DFT results

When VCr2Mn intermetallic (space group F-43m, #216) is calculated with r²SCAN, the ε″ (interband, 3 eV) is 19 and the ε″ (interband, 5 eV) is 11.

When Na6ZrO5 (space group I4mm) is calculated with r²SCAN, the electron effective mass m* is 0.48 m0.

When B2 F8 Mn1 (space group C2/m, #12) is calculated with r²SCAN+U+rVV10, the average QTAIM atomic volume of Mn is 10.8 Å³, the average QTAIM atomic volume of B is 1.0 Å³ and the average QTAIM atomic volume of F is 13.5 Å³.

When Rb2 S1 Se2 (space group Cmc2_1, #36) is calculated with r²SCAN+rVV10, the E_form is -0.94 eV atom⁻¹.

We ran r²SCAN on Cu5 O12 P2 (space group P-1, #2) and found that its E_form is -1.22 eV atom⁻¹.

We ran r²SCAN on the yttrium platinum germanide Y3PtGe3 (space group C2/m, #12) and found that its ħω_p (intraband, unscreened) is 2.57 eV, its smallest principal Drude plasma energy ħω_p is 2.20 eV, its lowest plasmon frequency is 15.20 eV, its percentage of solar radiation absorbed by an opaque slab is 51 %, its visible transmittance T_vis at a film thickness of 10 nm is 31 % and its spectral width of the indefinite-permittivity range is 0.00 eV.

We ran r²SCAN+rVV10 on the indium bismuth antimonide In15Bi4Sb (space group P4/mmm, #123) and found that its spectral width of the indefinite-permittivity range is 0.00 eV and its absorptive part ε2 of the interband dielectric function averaged from 800 to 2500 nm is 73.

We ran r²SCAN on LiScSi2O6 clinopyroxene (space group C2/c, #15) and found that its elastic stiffness constant C44 is 74.6 GPa, its elastic stiffness constant C55 is 64.6 GPa, its elastic stiffness constant C66 is 84.9 GPa, its elastic stiffness constant C15 is 17.8 GPa, its elastic stiffness constant C25 is 7.8 GPa and its elastic stiffness constant C35 is -2.3 GPa.

When the iron iridium oxide FeIrO4 (space group P2/c, #13) is calculated with r²SCAN+U, the crystallographic density Dx is 8.27 g/cc.

In experiments on As1 Ge1 (monoclinic layered, C2/m), the band gap is 0.8 eV (single crystal, 77 K, scanning tunnelling spectroscopy). We ran HSE on As1 Ge1 (space group R3m, #160) and found that its calculated smallest direct band-gap energy Eg,dir is 0.90 eV, its calculated band gap including spin-orbit coupling is 0.19 eV and its calculated direct band gap with SOC is 0.88 eV.

We ran r²SCAN on the barium copper hafnium sulfide Ba2Cu2HfS5 (space group C2/m, #12) and found that its DOS effective mass md* of the conduction band is 0.73 m0, its Nc at room temperature is 1.6e+19 cm^-3, its energy separation between the two lowest conduction bands is 1.37 eV, its mh is 0.80 m0, its mdh* is 0.88 m0 and its hole effective density of states (Nv) at room temperature is 2.1e+19 cm^-3.

We ran r²SCAN+rVV10 on the barium strontium bismuth phosphide Ba2Sr5Bi3P2 (space group I4/mmm, #139) and found that its ε1 at 633 nm is 11 and its imaginary part of the relative permittivity at 633 nm is 3.0.

When C9H4ClNO4 (space group P21/c) is calculated with r²SCAN+rVV10, the 2p-projected electron count per N site in the occupied bands is 1.8, the centroid of the occupied N 2p PDOS (E_VBM = 0) is -8.10 eV, the 3p-projected electron count per Cl site in the occupied bands is 5.0 and the centroid of the occupied Cl 3p PDOS (E_VBM = 0) is -3.47 eV.

We ran r²SCAN on Sr2NiAgAs4 (space group Amm2) and found that its 3d-projected electron count per Ni site in the occupied bands is 8.9, its barycentre of the filled part of the Ni 3d band referenced to the Fermi energy is -1.98 eV, its 4d-projected electron count per Ag site in the occupied bands is 9.7, its barycentre of the filled part of the Ag 4d band referenced to the Fermi energy is -5.49 eV, its 4s-projected electron count per As site in the occupied bands is 1.8 and its barycentre of the filled part of the As 4s band referenced to the Fermi energy is -11.11 eV.

We ran r²SCAN on the yttrium platinum silicide Y2PtSi2 (space group C2/m, #12) and found that its Drude plasma frequency is 2.90 eV, its √⟨v_F²⟩ is 3.63 ×10⁵ m/s, its figure of merit ρ0λ is 24.0 ×10⁻¹⁶ Ω m², its ωp,min is 2.58 eV, its largest principal plasma frequency is 3.15 eV and its best-axis ρλ is 21.7 ×10⁻¹⁶ Ω m².

We ran r²SCAN+rVV10 on Li2CuAt3 (space group Cc) and found that its average volume per atom is 33.3 Å³ per atom.